| Compound | Space group | Theory | Result | experiment |
|---|---|---|---|---|
| K₄NaH₅ | R-3m | DFT (r2SCAN) | energy above hull 22 meV/atom; cohesive energy 1.88 eV/atom; density 1.48 g/cm³ | - |
| CoPtZn₆ | Fmmm | DFT (r2SCAN) | mean Bader basin volume (Co) 12.8 Å³; mean Bader basin volume (Pt) 19.8 Å³; mean Bader basin volume (Zn) 12.8 Å³ | - |
| La₃ScIn₁₂ | P4/mmm | DFT (r2SCAN) | shear modulus 28.7 GPa; Young's modulus 73.5 GPa; Poisson ratio 0.28; density 7.33 g/cm³; hydrostatic bulk modulus 56.0 GPa; universal anisotropy index 0.07 | - |
| Y₂PdPt₃In₂ | P3m1 | DFT (r2SCAN) | states at the Fermi level per eV per atom of its element (Y 4d) 0.65; states at the Fermi level per eV per atom of its element (Pd 4d) 0.19; states at the Fermi level per eV per atom of its element (Pt 5d) 0.22; states at the Fermi level per eV per atom of its element (In 5s) 0.047; states at the Fermi level per eV per atom of its element (In 5p) 0.83 | - |
| PtSbAs | P2₁/c | DFT (r2SCAN) | quadrupole coupling size (As) 47.5 MHz; highest NQR line (As) 24.2 MHz | - |
| CuCr₂PuO₈ | Cmmm | r2SCAN+U | nearest neighbours (Cr–O) 1.87 Å; nearest neighbours (Cu–O) 1.97 Å; nearest neighbours (Pu–O) 2.05 Å | - |
| SrAgAu₂In | I-4m2 | DFT (r2SCAN) | mean interband ε2 from 800 to 2500 nm 37 | - |
| RbLiRhF6 | P312 | DFT (r2SCAN) | site moments (Rh) 0.60 μB; site moments (F) 0.04 μB | - |
| TlFeSe₂ | C2/m | r2SCAN+rVV10 | distance to the next valence band of its spin 0.14 eV | - |
| Sr₂MnNi₃Ge₄ | P-4m2 | DFT (r2SCAN) | plasma frequency 4.16 eV; rms Fermi velocity 4.94 ×10⁵ m/s; resistivity times mean free path 14.5 ×10⁻¹⁶ Ω m²; lowest plasma frequency 2.52 eV; highest plasma frequency 4.77 eV; resistivity times mean free path along best axis 10.9 ×10⁻¹⁶ Ω m² | - |
| Ta₅Ga₂Sb | Fmmm | DFT (r2SCAN) | mean Bader charge (Ta) 0.60 e; mean Bader charge (Ga) -0.93 e; mean Bader charge (Sb) -1.15 e | - |
| SrAu₂(SO₄)₄ | C2/m | DFT (r2SCAN) | elastic constant (C46) 6.1 GPa | - |
| Fe5Ge | Cmmm | DFT (r2SCAN) | log moment slope with log volume 0.59; hydrostatic bulk modulus 164 GPa | - |
| Sr₂Pt₂Zn₁₅ | R-3m | DFT (r2SCAN) | mean Bader charge (Sr) 1.33 e; mean Bader charge (Pt) -0.98 e; mean Bader charge (Zn) -0.05 e | - |
| MgZn₃S₄ | Pm | GW (G0W0@r2SCAN) | calculated least direct gap 4.01 eV; quasiparticle weight at valence top 0.78; quasiparticle weight at conduction bottom 0.82; calculated band gap with spin-orbit coupling 3.99 eV; calculated least direct gap with spin-orbit coupling 3.99 eV | Zn0.75Mg0.25S (alloy, P63mc): band gap = 3.95 eV (film, 300 K, optical transmission) |
| Mg₃Ta₂Al₁₈ | Fd-3m | DFT (r2SCAN) | interband ε2 (0.5 eV) 90; interband ε2 (0.75 eV) 62; interband ε2 (1 eV) 58; interband ε2 (1.25 eV) 70; interband ε2 (1.5 eV) 57; interband ε2 (2 eV) 37 | - |
| Sr₂Ag₃InSn₄ | P-4m2 | DFT (r2SCAN) | unscreened plasma energy of free electrons 4.41 eV; least unscreened plasma energy over polarisations 1.65 eV; lowest plasmon 11.65 eV; sunlight absorbed by an opaque piece 43 %; daylight through a 10 nm film 23 %; width of hyperbolic range 0.07 eV | - |
| CoNi₇ | Fm-3m | DFT (r2SCAN) | site moments (Co) 1.96 μB | - |
| CoGa₂IO₈ | Cmmm | r2SCAN shifted to the HSE06 gap | refractive index at 589 nm (along a) 2.30; refractive index at 589 nm (along b) 2.13; refractive index at 589 nm (along c) 2.39 | - |
| SrAl₂S₄ (strontium thioaluminate) | Cccm | DFT (r2SCAN) | field gradient Vzz (Sr) 3.61 ×10²¹ V/m²; field gradient's asymmetry (Sr) 0.35; quadrupole coupling size (Sr) 26.6 MHz; highest NQR line (Sr) 4.39 MHz; field gradient Vzz (Al) -1.28 ×10²¹ V/m²; field gradient's asymmetry (Al) 0.26 | - |
| C₁₄H₁₃ClHgN₄O₃ | Cc | r2SCAN+rVV10 | energy above hull 384 meV/atom; cohesive energy 4.74 eV/atom; density 2.33 g/cm³; formation energy with spin-orbit coupling -0.069 eV/atom | - |
| LaPtH₅ | C2/c | DFT (r2SCAN) | states at the Fermi level per eV per atom of its element (La 5d) 0.23; states at the Fermi level per eV per atom of its element (La 4f) 0.060; states at the Fermi level per eV per atom of its element (Pt 5d) 0.17; states at the Fermi level per eV per atom of its element (H 1s) 0.021 | - |
| Sr₂ZnO₃ | Immm | DFT (r2SCAN) | bulk modulus 103 GPa | - |
| NbNi₄Zn₃ | R-3m | DFT (r2SCAN) | resistivity times mean free path along worst axis 15.2 ×10⁻¹⁶ Ω m² | - |